When Ba2PaO4 (Pbam) is calculated with DFT (r2SCAN), the states at Fermi level with spin-orbit coupling is 0.07 per eV per atom.

We ran DFT (r2SCAN) on LiPuHfS4 (Imma) and found that its volume is 23.9 Å³/atom.

When Au2Al2Sn (I4/mmm) is calculated with DFT (r2SCAN), the width of hyperbolic range is 0.00 eV and the mean interband ε2 from 800 to 2500 nm is 30.

We ran DFT (r2SCAN) on NdMg3 (Fm-3m) and found that its mean interband ε2 from 800 to 2500 nm is 21.

We ran DFT (r2SCAN) on TaFeB4 (P6/mmm) and found that its states at the Fermi level per eV per atom of its element (Ta 5d) is 0.28, its states at the Fermi level per eV per atom of its element (Fe 3d) is 0.68 and its states at the Fermi level per eV per atom of its element (B 2p) is 0.049.

When Ca2NiCu (P2_1/m) is calculated with DFT (r2SCAN), the mean Bader basin volume (Ca) is 15.9 Å³, the mean Bader basin volume (Ni) is 29.6 Å³ and the mean Bader basin volume (Cu) is 28.6 Å³.

When MgPt6Al5 (C2/m) is calculated with DFT (r2SCAN), the unscreened plasma energy of free electrons is 6.71 eV, the least unscreened plasma energy over polarisations is 5.22 eV, the lowest plasmon is 19.62 eV, the plasmonic quality −ε1/ε2 at 633 nm is 0.58, the sunlight absorbed by an opaque piece is 32 % and the daylight through a 10 nm film is 34 %.

We ran DFT (r2SCAN) on Sc3ZrSn2C2 (P3m1) and found that its mean interband ε2 from 800 to 2500 nm is 22.

When BaCu2Si (Pmmn) is calculated with DFT (r2SCAN), the volume is 21.1 Å³/atom.

When BaGeS2 (P2_1/c) is calculated with r2SCAN+rVV10, the hydrostatic bulk modulus is 28.9 GPa.

We ran DFT (r2SCAN) on Na3DyEr2S6 (C2/m) and found that its electron mass (along a) is 0.48 m_e, its electron mass (along b) is 0.48 m_e and its electron mass (normal to the ab plane) is 0.72 m_e.

When Ta3CAs (Cmcm) is calculated with DFT (r2SCAN), the mean Bader charge (Ta) is 1.19 e, the mean Bader charge (C) is -2.06 e and the mean Bader charge (As) is -1.52 e.

When CaIrP (I4_1md) is calculated with DFT (r2SCAN), the wavelength (dip in reflectance) is 560 nm and the reflectance (dip in reflectance) is 44 %.

We ran DFT (r2SCAN) on Pd12AuBi3 (P4/mmm) and found that its shear modulus is 45.9 GPa, its Young's modulus is 125 GPa, its Poisson ratio is 0.36, its density is 13 g/cm³, its hydrostatic bulk modulus is 147 GPa and its universal anisotropy index is 0.25.

We ran DFT (r2SCAN) on Mg2Ag5Zn (Pbam) and found that its wavelength (dip in reflectance) is 530 nm and its reflectance (dip in reflectance) is 68 %.

When Ni5Zn2Sn (I4/mmm) is calculated with DFT (r2SCAN), the mean Bader charge (Ni) is -0.20 e, the mean Bader charge (Zn) is 0.22 e and the mean Bader charge (Sn) is 0.54 e.

When La3GdO4Br4 (P4mm) is calculated with DFT (r2SCAN), the net moment is 0.00 μB/atom.

When RuZn2 (I4_1/amd) is calculated with DFT (r2SCAN), the plasma frequency is 3.42 eV, the rms Fermi velocity is 4.02 ×10⁵ m/s, the resistivity times mean free path is 21.5 ×10⁻¹⁶ Ω m², the lowest plasma frequency is 1.97 eV, the highest plasma frequency is 3.95 eV and the resistivity times mean free path along best axis is 16.4 ×10⁻¹⁶ Ω m².

We ran DFT (r2SCAN) on BaAl2P2 (P2_1/m) and found that its mean Bader charge (Ba) is 1.36 e and its mean Bader charge (P) is -2.14 e.

When YW3B4 (Pmm2) is calculated with DFT (r2SCAN), the shear modulus is 157 GPa, the Young's modulus is 385 GPa, the Poisson ratio is 0.22, the density is 12.1 g/cm³, the hydrostatic bulk modulus is 226 GPa and the universal anisotropy index is 0.60.

When Ni2PdSe4 (Fd-3m) is calculated with DFT (r2SCAN), the net moment is 0.06 μB/atom.

We ran DFT (r2SCAN) on LiLaSbH (P4/nmm) and found that its field gradient Vzz (H) is -0.148 ×10²¹ V/m², its field gradient's asymmetry (H) is 0.00, its quadrupole coupling size (H) is 0.010 MHz and its highest NQR line (H) is 0.008 MHz.

When HfNb2Sn (P4/mmm) is calculated with DFT (r2SCAN), the mean Bader basin volume (Hf) is 16.0 Å³, the mean Bader basin volume (Nb) is 19.0 Å³ and the mean Bader basin volume (Sn) is 24.2 Å³.

We ran r2SCAN+U on AgCuPu2O8 (P-1) and found that its electrons per atom (filled shells, Pu 5f) is 4.7, its band centre from the valence band top (filled shells, Pu 5f) is -2.50 eV, its electrons per atom (filled shells, O 2p) is 4.6 and its band centre from the valence band top (filled shells, O 2p) is -3.47 eV.

When Ba4IrSI2 (P2/m) is calculated with r2SCAN+rVV10, the volume is 37.6 Å³/atom.

When K2Ac2IrO7 (R-3c) is calculated with DFT (r2SCAN), the mean electron mass is 4.60 m_e.

When Zn2TaN3 (Cmc2_1) is calculated with r2SCAN shifted to the HSE06 gap, the refractive index at long wavelengths is 2.45, the electronic permittivity is 5.98, the refractive index at 589 nm is 2.54, the birefringence at long wavelengths is 0.073, the birefringence at 589 nm is 0.081 and the Abbe number is 21.

We ran r2SCAN + SOC on Ca3Ti2O7 (Pbcn) and found that its r2SCAN gap with the coupling is 2.98 eV. Experimentally, Ca3Ti2O7 (Cmc21) has a band gap of 3.94 eV (single crystal, 300 K, optical absorption).

We ran DFT (r2SCAN) on NaAg2 (Fd-3m) and found that its mean Bader basin volume (Na) is 10.2 Å³ and its mean Bader basin volume (Ag) is 25.9 Å³.

We ran r2SCAN+rVV10 on C12H10CdN6O3 (P-1) and found that its energy above hull is 211 meV/atom, its cohesive energy is 5.02 eV/atom and its density is 2.08 g/cm³.

We ran r2SCAN shifted to the HSE06 gap on GeRuSe (Pmn21) and found that its computed onset above band gap is 0.35 eV, its onset of direct absorption at 10 per μm is 1.85 eV, its direct absorption at 589 nm is 26 per μm and its efficiency of an ideal solar cell 0.5 μm thick by direct absorption is 22.5 %.

When dititanium carbide (Ti2C) (Fd-3m) is calculated with DFT (r2SCAN), the bulk modulus is 148 GPa.